Calculated properties

Ni₂PtAg₃Bi₆ intermetallic in No. 148, -1% biaxial strain in the (0001) plane by r2SCAN => out-of-plane strain ε⊥ for the (0001) orientation 1.188 %
CaMgSi (calcium magnesium silicide) in No. 129 by HSE06 => calculated min. direct gap 0.486 eV [experiment: CaMgSi (Pnma): band gap = 0.26 eV (photoemission)]
ordered Mg₀.₇₅Hg₀.₂₅O in No. 47 by SevenNet-0 (machine-learned potential) => lowest ω_opt(Γ) (< 0 if imaginary) -127.6 cm-1
Cd2 S1 Se3 Zn2 in No. 156 by N12-SX => calculated min. direct gap 1.935 eV
MnFePdGa intermetallic in No. 216 by HSE06 (remark: doubtful) => average volume per atom 14.5 Å^3/atom
Rb₂SnH₆ (rubidium tin hydride) in No. 164 by MACE-MPA-0 (machine-learned potential) => elastic constant C44 10.23 GPa, isotropic Poisson ratio (VRH) 0.304, longitudinal acoustic velocity (polycrystalline average) 2.871 km s⁻¹, speed of sound (shear waves, polycrystal) 1.522 km s⁻¹, θD^el 199.3 K
ZnHg2TeSSe in P21 by r2SCAN => lowest ω_opt(Γ) (< 0 if imaginary) 21.84 cm-1
Nb₃Pd intermetallic in No. 223 by r2SCAN (remark: doubtful) => electron-phonon coupling parameter 1.785, electron MFP at 300 K 1.013 nm
Be2 P4 Si1 Sn1 in No. 82 by r2SCAN => static k value 11.0
MgZn2N2 in P-3m1, +1% biaxial strain in the (0001) plane by PBEsol => ΔE vs. the undeformed cell 1.514 meV/atom, mean in-plane stress σ∥ (positive = tensile) 2.819 GPa
InYO₂ (indium yttrium oxide) in No. 194, on the lattice of InBiO2 by HSE06 => calculated energy gap 0.00 eV
CdHgZn₂Te₄ (cadmium mercury zinc telluride) in No. 82 by LDA => lowest ω_opt(Γ) (< 0 if imaginary) 35.03 cm-1